Simulation summary

trigonal KNiRhCl<sub>6</sub> [#149] | DFT (r2SCAN) | maximum local spin moment 1.599 μ_B
tetragonal Tl<sub>2</sub>MnSiS<sub>4</sub> [#121] | r2SCAN+rVV10 | maximum local spin moment 4.369 μ_B
FeZn6 [Fm-3m] | EV93 (remark: doubtful) | maximum local spin moment 1.550 μ_B
tetragonal Li<sub>2</sub>MnCl<sub>4</sub> [#82], ↑↑ spin arrangement | BEEF-vdW | maximum local spin moment 4.433 μ_B
tetragonal MnFe<sub>4</sub>Co<sub>4</sub>Ni [#99] | DFT (PBEsol) | maximum local spin moment 2.295 μ_B
tetragonal Ni<sub>2</sub>SSe [#115], at the lattice parameters of Pt<sub>2</sub>SSe | PBEsol+SOC (remark: doubtful) | maximum local spin moment 0.084 μ_B
rhombohedral Cu<sub>2</sub>MoCl<sub>6</sub> [#148], (0001) plane strained biaxially by +1.5%, remaining dimensions unchanged | HSE06+D3(BJ) | maximum local spin moment 1.786 μ_B
spinel Ni<sub>2</sub>GeO<sub>4</sub>, uniaxial [110] strain of +3% | r2SCANh | maximum local spin moment 1.708 μ_B [experimental value: unstrained Ni2GeO4 (spinel, Fd-3m): ordered moment 2.2 μB (for Ni, neutron diffraction)]
triclinic CuMnO<sub>2</sub> [#2], uniaxial [100] strain of +2% | TPSSh | maximum local spin moment 3.702 μ_B [experimental value: unstrained CuMnO2 (triclinic, magnetically ordered, P-1): ordered moment 3.05 μB (powder, for Mn, earlier neutron diffraction)]
monoclinic Ni<sub>2</sub>VPO<sub>7</sub> [#8], up-up-down magnetic order | ωB97X | maximum local spin moment 1.741 μ_B | total energy relative to the ferromagnetically initialised calculation 0.046 meV per Ni atom
orthorhombic SrCu<sub>3</sub>O<sub>4</sub> [#65] | r2SCAN+rVV10 | maximum local spin moment 0.574 μ_B
wolframite-type NiMoO<sub>4</sub> [#13] | M06-SX | maximum local spin moment 1.767 μ_B [experimental value: NiMoO4 (C2/m): ordered moment 1.62 μB (for Ni, 1.5 K, neutron powder diffraction)]
rhombohedral Ba<sub>6</sub>Ni<sub>5</sub>O<sub>15</sub> [#155] | optB88-vdW | maximum local spin moment 1.507 μ_B
SeO4 [C2/c] | rVV10 (remark: not the ground state) | maximum local spin moment 0.472 μ_B
tetragonal Tl<sub>3</sub>MnCl<sub>5</sub> [#140] | r2SCAN+rVV10 | maximum local spin moment 4.376 μ_B
PbReF6 [R-3m] | TM | maximum local spin moment 2.470 μ_B
high-temperature tetragonal La<sub>2</sub>NiO<sub>4</sub> | PBEsol+SOC | maximum local spin moment 1.191 μ_B | magnitude of the largest atomic orbital magnetic moment 0.079 μ_B [experimental value: La2NiO4 (P42/ncm): ordered moment 1.7 μB (for Ni, roughly)]
tetragonal Sr<sub>2</sub>NiWO<sub>6</sub>, uniaxial [001] strain of +1% | vdW-DF-cx | maximum local spin moment 1.563 μ_B [experimental value: Sr2NiWO6 (I4/m): ordered moment 1.9 μB (for Ni, give or take 0.2, at 1.5 K, by neutron diffraction, on a powder)]
wurtzite MnTe, (10-10) in-plane biaxial strain of -1% | LAK (remark: not the ground state) | maximum local spin moment 4.445 μ_B [experimental value: unstrained MnTe (NiAs type, P63/mmc): ordered moment 5 μB (for Mn)]
AgCrF5 [Immm], spins alternating (110) planes | DFT (PBEsol) | maximum local spin moment 2.024 μ_B | total energy with respect to the ferromagnetically initialized calculation -12.27 meV per Cr atom
Fe2S3 [R-3] | PBEsol+SOC | maximum local spin moment 0.859 μ_B | magnitude of the largest atomic orbital magnetic moment 0.071 μ_B
beta-MnO<sub>2</sub>, (001) in-plane biaxial strain of -0.75% | TASK | maximum local spin moment 2.939 μ_B [experimental value: unstrained MnO2 (rutile, P42/mnm): ordered moment 2.34 μB (for Mn, neutron scattering)]
monoclinic CuGeF<sub>4</sub> [#15], at 6 GPa | AM05 | maximum local spin moment 0.635 μ_B
MnCl3 [R-3] | SOGGA | maximum local spin moment 3.692 μ_B
K2NiF4-type Sr<sub>2</sub>FeO<sub>4</sub>, ↑↑↓↓ | DFT (LDA) | maximum local spin moment 2.609 μ_B [experimental value: Sr2FeO4 (I4/mmm): ordered moment 2.65 μB (for Fe, 1.8 K, neutron powder diffraction)]
C4H12Br4FeP [F-43m], at 1.5 GPa | DFT (LDA) | maximum local spin moment 3.548 μ_B
trigonal Mo<sub>2</sub>Re<sub>2</sub>S<sub>3</sub>Te<sub>5</sub> [#156], at 2 GPa | HSE03 | maximum local spin moment 0.741 μ_B
monoclinic V<sub>2</sub>Nb<sub>2</sub>O<sub>7</sub> [#12] | DFT (r2SCAN) | maximum local spin moment 2.516 μ_B
monoclinic Ca<sub>2</sub>RhZnO<sub>6</sub> [#12], at 5 GPa | hybrid DFT (HSE06) | maximum local spin moment 1.591 μ_B
Mo2WIn3O12 [C2/m] | DFT (PBEsol) | maximum local spin moment 0.573 μ_B
trigonal Sr<sub>2</sub>NiF<sub>6</sub> [#164] | PBEsol+U | maximum local spin moment 1.762 μ_B
monoclinic CrSBr [#12] | hybrid DFT (HSE06) | maximum local spin moment 3.005 μ_B [experimental value: CrSBr (orthorhombic FeOCl-type, Pmmn): ordered moment 3.09 μB (for Cr, 1.8 K, neutron powder diffraction)]